DFT results

O4 Si3 [P2_1/c, #14] was studied in HSE12s, where its theoretical Eg (direct) equals 1.367 eV.
Within r2SCAN0, C1 O2 [Pbcn, #60] ((100)-plane biaxial strain: -2.25%, cell clamped out of plane) is found to have a theoretical Eg (direct) of 9.504 eV.
Within rev-vdW-DF2, Ag1 Cu1 S1 [Ima2, #46] is found to have a theoretical Eg (direct) of 0.499 eV. Experimentally, Ag1 Cu1 S1 (room-temperature orthorhombic (beta), Cmc21) has a band gap of 0.9 eV (optical diffuse reflectance).
Within hybrid DFT (HSE06), Ag1 Bi1 Cu1 O3 [Pc, #7] is found to have a theoretical Eg (direct) of 0.424 eV.
Be3Zn3S4Te2 [P3m1] (+1.5% biaxial strain in the (0001) plane) was studied in r2SCANh, where its theoretical Eg (direct) equals 2.410 eV.
Within DFT (r2SCAN), β-Ga2Se3 [Cc, #9] (-0.5% strain applied along the [010] axis) is found to have a theoretical Eg (direct) of 1.595 eV. In the lab, unstrained Ga2Se3 (β, Cc) shows a band gap of 1.98 eV (300 K, electrical).
Within r2SCAN+rVV10, Al1 Cl6 Sb1 [C2/m, #12] is found to have a theoretical Eg (direct) of 3.973 eV.
Within hybrid DFT (HSE06), Ag2 Ca1 Ge1 S1 Se3 [P1, #1] is found to have a theoretical Eg (direct) of 0.721 eV.
Within DD-r2SCANH, Ag3 Cu1 S2 [I4_1/a, #88] ((001) biaxial strain, ε = -1.6%) is found to have a theoretical Eg (direct) of 1.793 eV and a median energy of optical transitions of 4.791 eV. Measurements on unstrained Ag3 Cu1 S2 (tetragonal, I41/amd) find a band gap of 1.05 eV (298 K, direct, approximate value).
Cl8 K1 Na1 Tl2 [I-4, #82] (-2% strain applied along the [100] axis) was studied in DD-r2SCANH, where its theoretical Eg (direct) equals 4.817 eV.
Cd1 Cs1 F5 Rb2 [Immm, #71] ((100) biaxial strain, ε = -0.75%) was studied in HLE17, where its theoretical Eg (direct) equals 6.293 eV.
Br1 Cl1 [P2_1/c, #14] was studied in optB88-vdW, where its theoretical Eg (direct) equals 1.365 eV.
Within DFT (LDA), Ga2 Na2 Se1 Te3 [Fmm2, #42] is found to have a theoretical Eg (direct) of 0.436 eV.
Within DSH, orthoenstatite MgSiO3 ([010]–[001] shear strain: +1.5%) is found to have a theoretical Eg (direct) of 8.795 eV. In the lab, unstrained MgSiO3 (enstatite, Pbca) shows a band gap of 8.8 eV (300 K, normal-incidence specular reflectance).
C8H6Te2 [P21/c] (at 1.5 GPa) was studied in DFT (r2SCAN), where its theoretical Eg (direct) equals 1.934 eV.
Within PBE0, MgTiO3 [P4mm] is found to have a theoretical Eg (direct) of 5.747 eV. As measured, MgTiO3 (R-3) has a band gap of 3.7 eV (298 K).
K2 Mo2 O8 Pb1 [R-3m, #166] (lattice parameters set to Tl2PbMo2O8 values) was studied in DFT (r2SCAN), where its theoretical Eg (direct) equals 3.829 eV.
Within DD-r2SCANH, Bi1 Ga1 O6 S1 [P312, #149] is found to have a theoretical Eg (direct) of 4.479 eV.
Within DFT (LDA), Ga1 In1 S3 [Cmc2_1, #36] (+1% strain applied along the [001] axis) is found to have a theoretical Eg (direct) of 1.601 eV. Experiment gives unstrained Ga1 In1 S3 (P61) a band gap of 2.73 eV (imaging spectroscopic ellipsometry).
Within r2SCANh, Ag2 Hf1 O6 S1 [Fm-3m, #225] (under 7.5 GPa) is found to have a theoretical Eg (direct) of 4.268 eV.
Within MN12-SX, InAlTe2 [I4/mcm] is found to have a theoretical Eg (direct) of 1.207 eV.
SnS2 [P21/c] was studied in hybrid DFT (HSE06), where its theoretical Eg (direct) equals 3.130 eV. In experiments on SnS2 (P-3m1), the smallest direct gap is 2.88 eV (optical measurement).
Within hybrid DFT (HSE06), Ag2 Al1 S1 Sc1 Te3 [P1, #1] (lattice parameters set to Ag2AlGaSTe3 values) is found to have a theoretical Eg (direct) of 2.427 eV and a directionally averaged hole effective mass (harmonic mean) of 0.817 mₑ.
Hf1 O6 Pb2 Sr1 [F-43m, #216] was studied in hybrid DFT (HSE06), where its theoretical Eg (direct) equals 4.205 eV.
Ga1 N6 Sc4 Y1 [P2/m, #10] (+3% strain applied along the [100] axis) was studied in DFT (r2SCAN), where its theoretical Eg (direct) equals 0.730 eV.
Within mBJ, tetragonal TlInTe2 [I4/mcm, #140] is found to have a theoretical Eg (direct) of 1.231 eV.
Bi1 I6 In1 Rb2 [R3, #146] was studied in hybrid DFT (HSE06), where its theoretical Eg (direct) equals 1.671 eV.
Within DD-r2SCANH, Ge1 O8 Si2 Sn1 [Pm, #6] (lattice parameters set to TiGeSi2O8 values) is found to have a theoretical Eg (direct) of 6.296 eV.
Within GW (G0W0@HSE06), S5 Ta2 [C2/c, #15] is found to have a theoretical Eg (direct) of 1.358 eV.
C18H14N2O2S2 [P2_1/c, #14] was studied in HLE17, where its theoretical Eg (direct) equals 2.093 eV. Measurements on it find an optical gap of 2.46 eV (diffuse reflectance).
Within revPBE0, Cd4 S1 Se3 [Cmmm, #65] is found to have a theoretical Eg (direct) of 1.216 eV.
Within DFT (r2SCAN), BaBi2HfO6 [R3] (+1.5% shear strain between [0001] and [1-100]) is found to have a theoretical Eg (direct) of 3.415 eV.